orthorhombic ordered Zr₀.₅Ti₀.₅O₂ (space group #51), -3% equibiaxial strain in (001) / r²SCAN / volume: 12.6 Å³/atom
W3MoO12 (space group P4) / PET-MAD-S 1.6 (machine-learned potential) / volume: 13.6 Å³/atom
tetragonal PbSnBa₂O₆ (space group #87) / optB88-vdW / volume: 15.8 Å³/atom
Pt / PBEsol / volume: 15.0 Å³/atom; vs experimental value: volume = 15.09 Å³/atom (diffraction)
monoclinic Rh₆ScC₂Se₂ (space group #6), +3% equibiaxial strain in (010) / PBEsol / volume: 14.3 Å³/atom
hexagonal ordered Mo₀.₅W₀.₅S₂ (space group #187) / PBE+D3(BJ) / volume: 17.3 Å³/atom
trigonal Te (space group P3121) / SevenNet-l3i5 (machine-learned potential) / volume: 35.4 Å³/atom; vs experimental value: volume = 33.99 Å³/atom (diffraction)
hexagonal HgTe (space group #181) / r²SCAN / volume: 31.7 Å³/atom; vs experimental value: HgTe (F-43m): volume = 34.01 Å³/atom (diffraction)